monoclinic WSSe in Cm, #8, two-dimensional crystal, thickness 1 layer
functional: GGA-PBE
remark: doubtful
EA: 3.80 eV

CaF2 in Fm-3m, O substituting for F, 1 in 32
functional: GGA-PBEsol
remark: doubtful
maximum local spin moment: 0.789 μB

hexagonal ScAlN₂ in P6̄m2, #187, (112̄0)-oriented surface, slab thickness = 3.5 Å
functional: DFT-LDA
EA: 2.77 eV

MoWS2Se2 in P3m1
functional: r²SCAN
computed max. energy gap near EF: 0.748 eV
computed energy gap between occupied and unoccupied states: 0.748 eV
lab value: MoWS2Se2 (alloy, P63/mmc): optical gap = 1.74 eV (nanostructure, UV-Vis absorbance)

trigonal Ga₄SbAs₃ in P3m1, #156, neutral missing antimony atom, pure-element reservoirs, 32-atom supercell
functional: GGA-PBEsol
remark: doubtful
defect formation enthalpy ΔHf: 2.13 eV

trigonal Mg₄GeSiO₈ in P3m1, #156, neutral silicon self-interstitial, 28-atom supercell
functional: HSE06@PBE
computed max. energy gap near EF: 2.405 eV
computed energy gap between occupied and unoccupied states: 1.749 eV

trigonal InGaPAs in P3m1, #156
functional: GFN1-xTB (tight binding)
second-order elastic constant C44: 21.79 GPa
ν_VRH: 0.316
longitudinal sound velocity vl (polycrystalline): 4.511 km s⁻¹
S-wave velocity of the polycrystalline material: 2.341 km s⁻¹
θD^el: 268.9 K

trigonal SnO₂ (tin dioxide) in P3₁21, #152
functional: GGA-PBEsol
computed Eg: 1.78 eV
lab value: SnO2 (rutile, P42/mnm): band gap = 3.5 eV

hexagonal NbSSe in P6₃mc, #186, two-dimensional crystal, 2-layer-thick film
functional: PBE+rVV10L
computed Eg: 0.00 eV

rhombohedral CoPt in R3̄m, #166, (112̄0)-oriented surface, slab thickness = 6.6 Å
functional: r²SCAN
magnetic moment per atom: 1.22 μB per atom

CoNiSi4 in C2/m, neutral Co-on-Si antisite (next to 3 Co, 1 Ni and 6 Si), 36-atom cell, from the pure elements
functional: PET-OMat-S (machine-learned potential)
defect formation enthalpy ΔHf: 0.91 eV

trigonal SiGe in P3̄m1, #164, (112̄0)-oriented surface, 7.9 Å layer with hydrogen surface passivation
functional: HSEsol
IP: 5.19 eV